According to r2SCAN+D3(BJ), molybdenum diselenide (P2₁/m) ((001) in-plane biaxial strain of -1.2%) has an a-axis lattice constant of 5.866 Å, a lattice parameter b of 3.244 Å, a cell length c of 6.636 Å, a theoretical density of 6.680 g/cm³, an average nearest-neighbor distance ⟨dNN⟩ of 2.526 Å and a shortest bond length from Se to its first coordination sphere of 2.490 Å. When unstrained MoSe2 (hexagonal, P63/mmc) is measured, the density is 6.9 g/cm³ (298 K).
According to HSE06+D3, ZrBr₂Cl (Amm2) has an a-axis lattice constant of 6.232 Å, a lattice parameter b of 11.74 Å, a cell length c of 6.936 Å, a theoretical density of 3.748 g/cm³ and an average nearest-neighbor distance ⟨dNN⟩ of 2.609 Å.
According to r²SCAN, BaSr3Ca4Bi4S2 (Amm2) has an a-axis lattice constant of 7.424 Å, a lattice parameter b of 7.425 Å, a cell length c of 17.64 Å, a theoretical density of 4.988 g/cm³ and an average nearest-neighbor distance ⟨dNN⟩ of 2.984 Å.
At the r²SCAN level, VTaS₄ (P2/c) shows an a-axis lattice constant of 5.471 Å, a lattice parameter b of 6.905 Å, a cell length c of 5.803 Å, a theoretical density of 5.456 g/cm³ and an average nearest-neighbor distance ⟨dNN⟩ of 2.307 Å.
At the GGA-PBEsol level, Cr₄Cu₂CN (Pmm2) (uniaxial [001] strain of -0.75%) shows an a-axis lattice constant of 2.717 Å, a lattice parameter b of 3.870 Å, a cell length c of 7.683 Å, a theoretical density of 7.422 g/cm³, an average nearest-neighbor distance ⟨dNN⟩ of 2.023 Å and a shortest bond length from C to its first coordination sphere of 1.870 Å.
At the r²SCAN level, Pd₂In₃ (P3̄m1) ((0001) in-plane biaxial strain of +2.4%) shows an a-axis lattice constant of 4.670 Å, a cell length c of 5.482 Å, a theoretical density of 8.938 g/cm³, an average nearest-neighbor distance ⟨dNN⟩ of 2.748 Å, a shortest bond length from Pd to its first coordination sphere of 2.732 Å and a d_max from Pd to its first coordination shell of 3.136 Å. When unstrained Pd2In3 (D5_13, P-3m1) is measured, a = 4.535, c = 5.512 Å.
At the r²SCAN level, ZnAl₂SnN₄ (Pm) ((001) in-plane biaxial strain of -1%) shows an a-axis lattice constant of 5.230 Å, a lattice parameter b of 3.204 Å, a cell length c of 5.620 Å, a theoretical density of 5.184 g/cm³, an average nearest-neighbor distance ⟨dNN⟩ of 1.911 Å and a shortest bond length from Al to its first coordination sphere of 1.856 Å.
According to r2SCAN+D3(BJ), Bi₆S₂Te₇ (C2/m) has an a-axis lattice constant of 20.90 Å, a lattice parameter b of 4.312 Å, a cell length c of 14.27 Å, a theoretical density of 7.366 g/cm³, an average nearest-neighbor distance ⟨dNN⟩ of 2.960 Å and a β angle of the conventional unit cell of 129.2 deg.
At the r²SCAN level, Ti₅In₄Ga (P4/mmm) shows an a-axis lattice constant of 2.946 Å, a cell length c of 21.06 Å, a theoretical density of 6.983 g/cm³ and an average nearest-neighbor distance ⟨dNN⟩ of 2.894 Å.
At the GGA-PBEsol level, CaCuFeGe2 (I-4m2) (+2.4% biaxial strain in the (001) plane) (remark: not the ground state) shows an a-axis lattice constant of 4.153 Å, a cell length c of 10.01 Å, a theoretical density of 5.862 g/cm³, an average nearest-neighbor distance ⟨dNN⟩ of 2.566 Å, a shortest bond length from Ca to its first coordination sphere of 3.206 Å and a d_max from Ca to its first coordination shell of 3.252 Å.
At the r²SCAN level, BaMg₂Si₂O₇ (C2/c) shows an a-axis lattice constant of 7.245 Å, a lattice parameter b of 12.69 Å, a cell length c of 13.76 Å, a theoretical density of 3.721 g/cm³, an average nearest-neighbor distance ⟨dNN⟩ of 1.771 Å and a β angle of the conventional unit cell of 90.21 deg. Experimentally, it has a = 7.241, b = 12.71, c = 13.75 Å (295 K, powder XRD, on the paper's own axes).
At the r²SCAN level, Zn₇Cu (Fmmm) shows an a-axis lattice constant of 5.210 Å, a lattice parameter b of 7.581 Å, a cell length c of 11.14 Å, a theoretical density of 7.869 g/cm³, an average nearest-neighbor distance ⟨dNN⟩ of 2.607 Å and a shortest bond length from Zn to its first coordination sphere of 2.605 Å.
At the HSE06+D3 level, NaTaI₆ (C2/m) ((010) in-plane biaxial strain of -2%) shows an a-axis lattice constant of 7.431 Å, a lattice parameter b of 12.56 Å, a cell length c of 7.183 Å, a theoretical density of 5.073 g/cm³, an average nearest-neighbor distance ⟨dNN⟩ of 2.777 Å and a shortest bond length from Na to its first coordination sphere of 3.069 Å.
According to GGA-PBEsol, Ag₃Rh₃Co₆Al₄ (Cm) has an a-axis lattice constant of 10.30 Å, a lattice parameter b of 7.742 Å, a cell length c of 6.984 Å, a theoretical density of 8.740 g/cm³, an average nearest-neighbor distance ⟨dNN⟩ of 2.458 Å and a β angle of the conventional unit cell of 131.7 deg.
According to r²SCAN, Co₂AlInO₈ (P1̄) (in the ferromagnetic phase) has an a-axis lattice constant of 4.553 Å, a lattice parameter b of 5.179 Å, a cell length c of 5.286 Å, a theoretical density of 5.512 g/cm³ and an average nearest-neighbor distance ⟨dNN⟩ of 1.863 Å.
According to r²SCAN, Ta₂Ir₅RuGe₄ (I4/mmm) ((001) in-plane biaxial strain of +2.4%) has an a-axis lattice constant of 4.209 Å, a cell length c of 20.28 Å, a theoretical density of 15.85 g/cm³, an average nearest-neighbor distance ⟨dNN⟩ of 2.635 Å, a shortest bond length from Ir to its first coordination sphere of 2.568 Å and a d_max from Ir to its first coordination shell of 3.062 Å.